According to HSE06 hybrid DFT, SrGeO$_{3}$ (Pm-3m) has a theoretical min. direct gap of 2.69 eV. When SrGeO3 (Pm-3m) is measured, the smallest direct gap is 3.5 eV (cubic perovskite). At the HSE06 hybrid DFT level, gadolinium gallium garnet (Gd$_{3}$Ga$_{5}$O$_{12}$) shows a theoretical min. direct gap of 5.17 eV and a theoretical E$_{gap}$ with SO coupling of 5.14 eV. In experiments on Gd3Ga5O12 (Ia-3d), the band gap is 5.66 eV (single crystal, spectroscopic ellipsometry and transmittance) and the band gap is 5.7 eV (garnet, 298 K). At the HSE06 hybrid DFT level, GaSiO$_{3}$ (C2/c) shows a theoretical min. direct gap of 4.29 eV. According to HSE06 hybrid DFT, ErCu3S3 (R-3) (remark: 4f levels left out) has a theoretical min. direct gap of 2.53 eV. At the HSE06 hybrid DFT level, ZnGeO$_{3}$ ilmenite shows a theoretical min. direct gap of 4.64 eV, a theoretical E$_{gap}$ with SO coupling of 4.45 eV, a theoretical density of 6.25 g/cm³ and an E$_{hull}$ (compound itself excluded from the hull) of 37 meV atom⁻¹. At the HSE06 hybrid DFT level, rhabdophane-type SmPO$_{4}$ (remark: 4f levels left out) shows a theoretical min. direct gap of 7.16 eV. At the HSE06 hybrid DFT level, NaYMo2O8 (I-4) shows a theoretical min. direct gap of 4.67 eV. At the HSE06 hybrid DFT level, ZnGaPS (Pmn2$_{1}$) shows a theoretical min. direct gap of 2.85 eV. At the r²SCANh level, Ag$_{4}$Bi$_{2}$O$_{5}$ (Pnna) shows a theoretical min. direct gap of 2.86 eV, a theoretical E$_{gap}$ with SO coupling of 2.69 eV, a theoretical density of 8.46 g/cm³ and an E$_{hull}$ (compound itself excluded from the hull) of 3 meV atom⁻¹. At the HSE06 hybrid DFT level, Tl2Cu2SnS4 (Ibam) shows a theoretical min. direct gap of 1.54 eV. At the HSE06 hybrid DFT level, Sr$_{2}$ZnN$_{2}$ (I4/mmm) shows a theoretical min. direct gap of 1.67 eV. According to r²SCAN+rVV10, beta-Ga$_{2}$Se$_{3}$ has a theoretical min. direct gap of 1.63 eV. In experiments on it, the band gap is 1.98 eV (β, 300 K, electrical). According to r2SCAN meta-GGA, Ag$_{3}$AsS$_{4}$ (Pmn2$_{1}$) has a theoretical min. direct gap of 0.85 eV. According to HSE06 hybrid DFT, NdCd$_{4}$O(BO$_{3}$)$_{3}$ (Cm) (remark: 4f levels left out) has a theoretical min. direct gap of 3.85 eV. At the HSE06 hybrid DFT level, Li$_{3}$Ta$_{4}$O$_{12}$ (P1) shows a theoretical min. direct gap of 1.66 eV. According to HSE06 hybrid DFT, CaV2O6 (C2/m) has a theoretical min. direct gap of 4.52 eV. At the HSE06 hybrid DFT level, La$_{3}$BiO$_{6}$ (Ibca) shows a theoretical min. direct gap of 4.04 eV, a theoretical E$_{gap}$ with SO coupling of 3.67 eV, a theoretical density of 6.68 g/cm³ and an E$_{hull}$ (compound itself excluded from the hull) of 58 meV atom⁻¹. According to HSE06 hybrid DFT, CsBeSbSe$_{3}$ (Cmc2$_{1}$) has a theoretical min. direct gap of 1.38 eV. According to HSE06 hybrid DFT, anatase-type ZrO2 (I41/amd) has a theoretical min. direct gap of 5.81 eV, a theoretical density of 4.79 g/cm³ and an E$_{hull}$ (compound itself excluded from the hull) of 19 meV atom⁻¹. In experiments on ZrO2 (monoclinic, P21/c), the smallest direct gap is 5.3 eV (electron energy loss spectroscopy). In experiments on ZrO2 (phase not stated), the density is 5.76 g/cm³. According to r²SCANh, wollastonite-type CaGeO$_{3}$ has a theoretical min. direct gap of 5.36 eV, a theoretical density of 3.71 g/cm³ and an E$_{hull}$ (compound itself excluded from the hull) of 10 meV atom⁻¹. Experimentally, it has a density of 3.75 g/cm³ (wollastonite type). At the HSE06 hybrid DFT level, BaSr3O4 (Pm-3m) shows a theoretical min. direct gap of 3.90 eV. According to HSE06 hybrid DFT, orthorhombic perovskite YbVO$_{3}$ has a theoretical min. direct gap of 1.42 eV. At the HSE06 hybrid DFT level, Sn6SiO8 (P63mc) shows a theoretical min. direct gap of 2.54 eV. According to HSE06 hybrid DFT, SmZnPO (R-3m) (remark: 4f levels left out) has a theoretical min. direct gap of 2.16 eV and a theoretical E$_{gap}$ with SO coupling of 1.99 eV.